| Formula | Symmetry | Case | Functional | Remark | Result | experiment |
|---|---|---|---|---|---|---|
| InSe | R3m | +1.5% biaxial strain in the (0001) plane, other dimensions held | CHGNet 0.3.0+D3(BJ) (machine-learned potential) | without LO-TO splitting | highest zone-center phonon frequency 159 cm-1 | unstrained InSe (gamma (layered), R3m): highest zone-centre phonon 227 cm⁻¹ (Raman) |
| rhombohedral WTi<sub>3</sub>C<sub>4</sub> | R-3m | +1% biaxial strain in the (0001) plane | GFN1-xTB (tight binding) | - | volume 10 Å³/atom | - |
| cubic Cd<sub>2</sub>HfZrO<sub>6</sub> | Fm-3m | - | DFT-PBE | - | lowest optical phonon at the zone centre (negative if imaginary) -297.5 cm⁻¹ | - |
| trigonal GaAlAs<sub>2</sub> | P3m1 | +1.5% biaxial strain in the (0001) plane | HSE06@PBE | - | calculated smallest direct gap 1.329 eV | - |
| monoclinic Hf<sub>2</sub>TiVO<sub>8</sub> | Pm | +1.5% biaxial strain in the (010) plane | DFT-PBEsol | - | longest distance from Hf to its first shell of neighbours 2.177 Å; strain normal to the (010) plane -1.177 % | - |
| orthorhombic CsNS | Amm2 | - | DFT (r2SCAN) | - | lowest optical phonon at the zone centre (negative if imaginary) 95.04 cm⁻¹ | - |
| tetragonal perovskite LiLaTi<sub>2</sub>O<sub>6</sub> | - | - | GW (G₀W₀@PBEsol) | - | calculated smallest direct gap 3.838 eV | - |
| tetragonal VTiCN | P4/mmm | - | GFN1-xTB (tight binding) | - | bulk modulus 236 GPa | - |
| GeSi5C6 | P3m1 | on the lattice of SnSi5C6 | GFN1-xTB (tight binding) | - | calculated band gap 2.4 eV | - |
| cubic MgTaO<sub>3</sub> | Pm-3m | - | DFT-PBEsol | - | volume 12 Å³/atom | - |
| hexagonal ScAuGa | P6<sub>3</sub>mc | +1.6% biaxial strain in the (0001) plane | DFT (LDA) | - | density of states within about 0.2 eV of the Fermi level 0.704 states/eV per atom | - |
| trigonal Cu<sub>2</sub>InAlSe<sub>4</sub> | P-3m1 | +2.25% uniaxial strain along [11-20], other dimensions held | DFT (LDA) | - | energy relative to the unstrained cell 2.494 meV/atom; uniaxial stress, positive in tension 1.563 GPa | - |
| rhombohedral Li<sub>2</sub>NbBiO<sub>6</sub> | R3 | - | DFT (r2SCAN) | - | hole mass (harmonic mean over directions) 2.074 m_e | - |
| trigonal CoCuAl | P3m1 | - | MACE-MPA-0 (machine-learned potential) | - | formation energy 0.0 eV/atom | - |
| TlNaI2 | P4/mmm | - | RPBE | - | lowest optical phonon at the zone centre (negative if imaginary) -33.38 cm⁻¹ | - |
| NiAs-type titanium monoselenide | P6<sub>3</sub>/mmc | - | DFT (LDA) | - | volume 16 Å³/atom | volume 17.06 Å³/atom (diffraction) |